## Li3BiS3 (space group R3c), Pb substituting for Bi, 25% Pb
PBE+D3(BJ) results
computed maximum gap around the Fermi energy: 2.207 eV
computed occupied-unoccupied gap: 0.000 eV

## Ba3Si4 (space group P42/mnm, tetragonal)
DFT-HSE06 results
computed maximum gap around the Fermi energy: 0.224 eV
computed occupied-unoccupied gap: 0.224 eV

## Hf3ZrS5Se3 (space group Cm, monoclinic), vanadium replacing hafnium (next to 4 S and 2 Se), on 1 of 6 sublattice sites
PBEsol0 results
remark: doubtful: the moment doesn't fit the electron count, so bands are partly filled on this k-mesh
computed maximum gap around the Fermi energy: 0.648 eV
computed occupied-unoccupied gap: 0.000 eV
total magnetic moment per cell: 1.5 μ_B
largest atomic spin magnetic moment: 1.576 μ_B

## MgZnSn2O6 (space group R3, rhombohedral), bismuth replacing tin (Bi_Sn) (site 2 of 2), on 1 of 8 sublattice sites
DFT-PBEsol results
computed maximum gap around the Fermi energy: 0.990 eV
computed occupied-unoccupied gap: 0.000 eV

## WMoS4 (space group P-6m2), P substituting for S (next to 3 Mo), 25% P
PBE+D3(BJ) results
computed maximum gap around the Fermi energy: 0.260 eV
computed occupied-unoccupied gap: 0.000 eV
lab value: undoped WMoS4 (alloy, P63/mmc): band gap = 1.4 eV (photoluminescence at ambient conditions)

## SiO2 (space group P1), B substituting for Si (site 2 of 4), 1 in 8
DFT-PBE results
computed maximum gap around the Fermi energy: 5.950 eV
computed occupied-unoccupied gap: 0.040 eV
lab value: undoped SiO2 (phase not stated): band gap = 9.0 eV (300 K)

## ZrSiO4 (space group F-43m, cubic)
WC results
computed maximum gap around the Fermi energy: 5.092 eV
computed occupied-unoccupied gap: 5.092 eV
lab value: ZrSiO4 (body-centred tetragonal, I41/amd): band gap = 6.5 eV (approximate)

## In2GaAs3 (space group P3m1, trigonal)
LAK results
computed maximum gap around the Fermi energy: 0.399 eV
computed occupied-unoccupied gap: 0.399 eV

## In7P2As5 (space group R3m, rhombohedral)
HSE06+D4 results
computed maximum gap around the Fermi energy: 0.592 eV
computed occupied-unoccupied gap: 0.592 eV

## Sb2O5 (space group Cmcm, orthorhombic), fluorine replacing oxygen (F_O) (site 3 of 3), on 1 of 30 sublattice sites
PBEsol+D3(BJ) results
computed maximum gap around the Fermi energy: 0.272 eV
computed occupied-unoccupied gap: 0.000 eV
lab value: Sb2O5 (phase not stated): band gap = 3.0 eV (anodic passive film on the metal)

## normal spinel Mg2TiO4 (space group Fd-3m), neutral Mg-on-Ti antisite, 28-atom cell
PW91 results
computed maximum gap around the Fermi energy: 3.741 eV
computed occupied-unoccupied gap: 0.062 eV

## InGaAl2O6 (space group Cm, monoclinic), neutral aluminum vacancy defect (Vac_Al) (6-fold site), supercell of 30 atoms
DFT (LDA) results
computed maximum gap around the Fermi energy: 2.399 eV
computed occupied-unoccupied gap: 0.028 eV